{"compound": "MgI2", "space_group": "R-3m", "system": "sheet, layer count 3", "method": "r²SCAN+D3(BJ)", "conduction band minimum below the vacuum level [eV]": 2.55}
{"compound": "(100)-oriented CaBiO2I surface", "space_group": "I4mm", "system": "6.0 Å thick", "method": "r²SCAN+D3(BJ)", "conduction band minimum below the vacuum level [eV]": 3.42}
{"compound": "(100)-oriented CdHg4Se2Te3 surface", "space_group": "I-4m2", "system": "6.8 Å thick", "method": "HSE06", "conduction band minimum below the vacuum level [eV]": 4.30}
{"compound": "Cd2OSe", "space_group": "Pnma", "system": "(100) surface, 9.0 Å film", "method": "HSE06", "conduction band minimum below the vacuum level [eV]": 4.38}
{"compound": "(010)-oriented LiCrGe2O6 surface", "space_group": "C2/c", "system": "8.5 Å thick", "method": "BEEF-vdW", "conduction band minimum below the vacuum level [eV]": 4.61}
{"compound": "Pb3SnSe3Te", "space_group": "P4mm", "system": "(110) surface, 9.4 Å film", "method": "WC", "conduction band minimum below the vacuum level [eV]": 3.79}
{"compound": "(100)-oriented GaAl4As5 surface", "space_group": "I-4m2", "system": "6.0 Å thick", "method": "LDA", "conduction band minimum below the vacuum level [eV]": 5.03}
{"compound": "InGa3TeSe3", "space_group": "Cm", "system": "sheet, 1 ML", "method": "r²SCAN+D3(BJ)", "remark": "doubtful", "conduction band minimum below the vacuum level [eV]": 3.99}
{"compound": "In5N4P", "space_group": "R3m", "system": "(11-20) surface, 3.6 Å film", "method": "HSE12", "conduction band minimum below the vacuum level [eV]": 3.70}
{"compound": "(110)-oriented RbSnCl2I surface", "space_group": "P-1", "system": "9.2 Å thick", "method": "HLE16", "conduction band minimum below the vacuum level [eV]": 3.77}
{"compound": "GeS2", "space_group": "Fdd2", "system": "(100) surface, 11.9 Å film", "method": "WC", "remark": "doubtful: the cells may differ in a second way, such as a distortion that only some of them made, so their differences needn't come from the stated change", "conduction band minimum below the vacuum level [eV]": 4.19}
{"compound": "BaAuSbSe3", "space_group": "P21/m", "system": "(010) surface, 6.1 Å film", "method": "PBEsol", "conduction band minimum below the vacuum level [eV]": 3.65}
{"compound": "(110)-oriented Cs2ScAgF6 surface", "space_group": "Fm-3m", "system": "12.6 Å thick", "method": "GAM", "conduction band minimum below the vacuum level [eV]": 3.10}
{"compound": "(11-20)-oriented BeZnTe2 surface", "space_group": "P3m1", "system": "4.1 Å thick", "method": "HSE06", "conduction band minimum below the vacuum level [eV]": 2.61}
{"compound": "CsAlSe2", "space_group": "C2/c", "system": "(001) surface, 5.5 Å film", "method": "PBEsol", "conduction band minimum below the vacuum level [eV]": 2.23}
{"compound": "(100)-oriented In4AlP5 surface", "space_group": "I-4m2", "system": "6.1 Å thick", "method": "PBEsol", "conduction band minimum below the vacuum level [eV]": 4.81}
{"compound": "InGaSSe", "space_group": "P3m1", "system": "sheet, 1 ML", "method": "rMGGAC", "remark": "doubtful", "conduction band minimum below the vacuum level [eV]": 3.72}
{"compound": "(010)-oriented PbSnS3 surface", "space_group": "Pnma", "system": "3.9 Å thick", "method": "HSE06", "conduction band minimum below the vacuum level [eV]": 3.49}
{"compound": "GeSe", "space_group": "Imm2", "system": "(100) surface, 11.3 Å film", "method": "optB88-vdW", "conduction band minimum below the vacuum level [eV]": 4.45, "observed": "GeSe (Pnma): electron affinity 4.27 eV (ionisation energy less the band gap)"}
{"compound": "(010)-oriented Ag2Se surface", "space_group": "Pnma", "system": "4.8 Å thick", "method": "HSE06", "conduction band minimum below the vacuum level [eV]": 3.32}
{"compound": "Rb2NiH4", "system": "(100) film, ~9 Å thick, indexed on the ordered crystal's axes, outermost H replaced by Cl", "method": "r2SCAN", "conduction band minimum below the vacuum level [eV]": 3.81}
{"compound": "TiCl2", "space_group": "C2/m", "system": "sheet, layer count 2", "method": "rev-vdW-DF2", "conduction band minimum below the vacuum level [eV]": 4.52}
{"compound": "ScBi3O6", "space_group": "P21/c", "system": "(010) surface, 12.3 Å film", "method": "PBEsol", "remark": "doubtful: the cell isn't fully relaxed", "conduction band minimum below the vacuum level [eV]": 3.17}
{"compound": "Sn3Ge4", "space_group": "C2/m", "system": "(001) surface, 12.8 Å film, hydrogen-capped", "method": "r2SCAN", "conduction band minimum below the vacuum level [eV]": 3.88}
{"compound": "BSe", "system": "neutral Vac_Se in a sheet, simulation box of 36 atoms", "method": "TM", "conduction band minimum below the vacuum level [eV]": 3.94}
{"compound": "(11-20)-oriented KTlI2 surface", "space_group": "R-3m", "system": "7.4 Å thick", "method": "HSE06", "conduction band minimum below the vacuum level [eV]": 2.28}
{"compound": "(010)-oriented Ga3NP2 surface", "space_group": "Imm2", "system": "16.4 Å thick", "method": "PBEsol+D3(BJ)", "conduction band minimum below the vacuum level [eV]": 4.92}
{"compound": "MgPSe3", "system": "sheet", "method": "LDA", "conduction band minimum below the vacuum level [eV]": 4.02}
{"compound": "In5NP2As2", "space_group": "Cm", "system": "(010) surface, 8.2 Å film", "method": "r2SCAN", "conduction band minimum below the vacuum level [eV]": 4.16}
{"compound": "(110)-oriented Ag2GeTe3 surface", "space_group": "Cmc2_1", "system": "19.8 Å thick", "method": "HISS", "conduction band minimum below the vacuum level [eV]": 4.40}
{"compound": "(10-10)-oriented Cd3S2Se surface", "space_group": "P6_3mc", "system": "3.6 Å thick", "method": "LDA", "conduction band minimum below the vacuum level [eV]": 4.19}
{"compound": "(110)-oriented pyrite PdN2 surface", "system": "3.4 Å thick", "method": "HSE03", "conduction band minimum below the vacuum level [eV]": 4.54}